ytterbium hexaboride (No. 221) was studied in r2SCAN+D3, where its volume equals 9.8 Å³ per atom.
titanium trisulfide (No. 11) was studied in LDA, where its volume equals 17.2 Å³ per atom. In experiments on it, the volume is 18.12 Å³/atom (293 K, diffraction).
CsO₆Os₂ (No. 227) was studied in r2SCAN+D4, where its volume equals 14.5 Å³ per atom.
Within AM05, Au₂V (No. 63) is found to have a volume of 15.7 Å³ per atom. As measured, it has a volume of 15.93 Å³/atom (diffraction).
Within HSE06, Ba₂O₇Si₂Zn (No. 15) is found to have a volume of 15.0 Å³ per atom. When it is measured, the volume is 14.81 Å³/atom (293 K, diffraction).
Within vdW-DF3-opt2, rhombohedral boron carbide is found to have a volume of 7.4 Å³ per atom.
Within PET-OMATPES (a learned potential that was trained on r2SCAN), at its own relaxed structure and not DFT's, CdI2-type TiCl2 (P-3m1) is found to have a volume of 22.8 Å³ per atom.
Within LDA, TlPbI3 (Cmcm) is found to have a volume of 37.6 Å³ per atom. Experiment gives it a volume of 40.81 Å³/atom (diffraction).
TlAsSe2 (P21/c) was studied in RPBE (remark: it relaxed far from the starting structure), where its volume equals 41.4 Å³ per atom. In the lab, it shows a volume of 27.29 Å³/atom (293 K, diffraction).
rock-salt thorium monocarbide (No. 225) was studied in rev-vdW-DF2, where its volume equals 18.9 Å³ per atom.
URu2Si2 (I4/mmm) was studied in r2SCAN+D4, where its volume equals 16.4 Å³ per atom. In experiments on it, the volume is 16.40 Å³/atom (diffraction).
Ag₂GeS₃ (No. 36) was studied in PBE0, where its volume equals 22.7 Å³ per atom. When Ag2GeS3 (Cmc21) is measured, the volume is 22.06 Å³/atom (diffraction).
cobalt tantalate (No. 136) was studied in r2SCANh, where its volume equals 11.4 Å³ per atom. Measurements on CoTa2O6 (P42/mnm) find a volume of 11.43 Å³/atom (diffraction).
Within vdW-DF2, Cs (Im-3m) is found to have a volume of 107.5 Å³ per atom. Experiment gives it a volume of 111.66 Å³/atom (78 K, diffraction).
D022 tantalum trialuminide was studied in SCAN, where its volume equals 15.5 Å³ per atom. In experiments on it, the volume is 15.75 Å³/atom (293 K, diffraction).
Within LDA, IrSn2 (Fm-3m) is found to have a volume of 20.9 Å³ per atom. When it is measured, the volume is 21.22 Å³/atom (diffraction).
AuCu3-type Pt₃Y was studied in BLYP, where its volume equals 18.6 Å³ per atom. When Pt3Y (Pm-3m) is measured, the volume is 16.84 Å³/atom (diffraction).
α-phosphorus sesquisulfide (No. 62) was studied in PBE (remark: it relaxed far from the starting structure), where its volume equals 34.7 Å³ per atom. In experiments on it, the volume is 24.29 Å³/atom (diffraction).
zircon-type terbium vanadate was studied in vdW-DF3-opt2, where its volume equals 13.4 Å³ per atom. In the lab, TbVO4 (I41/amd) shows a volume of 13.44 Å³/atom (diffraction).
Within r²SCAN, rhombohedral bismuth telluride is found to have a volume of 37.0 Å³ per atom. As measured, it has a volume of 33.87 Å³/atom (diffraction).
D022 VAl3 (I4/mmm) was studied in HSEsol, where its volume equals 14.1 Å³ per atom.
Within BLYP, cubic perovskite barium iridate is found to have a volume of 14.0 Å³ per atom. Experiment gives BaIrO3 (Pm-3m) a volume of 13.79 Å³/atom (diffraction).
Within vdW-DF2, LiClO4 (Pnma) is found to have a volume of 12.4 Å³ per atom. Experiment gives LiClO4 (Pnma) a volume of 11.91 Å³/atom (173 K, diffraction).
Within RPBE, Au₂Hf (No. 139) is found to have a volume of 19.2 Å³ per atom.
chromium(II) chloride (No. 58) was studied in vdW-DF3-opt2, where its volume equals 21.6 Å³ per atom. In the lab, CrCl2 (Pnnm) shows a volume of 22.88 Å³/atom (diffraction).
iron trigallide (No. 136) was studied in PBEsol, where its volume equals 15.4 Å³ per atom. Measurements on it find a volume of 16.07 Å³/atom (diffraction).
B1 potassium iodide was studied in revPBE+D3, where its volume equals 43.6 Å³ per atom. Experiment gives it a volume of 44.09 Å³/atom (diffraction).
Within PET-MAD (a learned potential that was trained on r2SCAN), at its own relaxed structure and not DFT's, zinc-blende gallium phosphide is found to have a volume of 20.2 Å³ per atom. In experiments on it, the volume is 20.24 Å³/atom (diffraction).
Within PET-OMATPES (a learned potential that was trained on r2SCAN), at its own relaxed structure and not DFT's, cubic strontium titanate (No. 221) is found to have a volume of 12.0 Å³ per atom. When SrTiO3 (Pm-3m) is measured, the volume is 11.85 Å³/atom (diffraction).
Ba₂GaSe₄ (No. 14) was studied in optB88-vdW, where its volume equals 30.8 Å³ per atom.
CsCl-type LuPd (No. 221) was studied in PBE, where its volume equals 20.5 Å³ per atom. Experiment gives LuPd (Pm-3m) a volume of 20.04 Å³/atom (diffraction).
antifluorite potassium telluride was studied in r2SCAN+D4, where its volume equals 45.1 Å³ per atom. Measurements on K2Te (Fm-3m) find a volume of 45.15 Å³/atom (diffraction).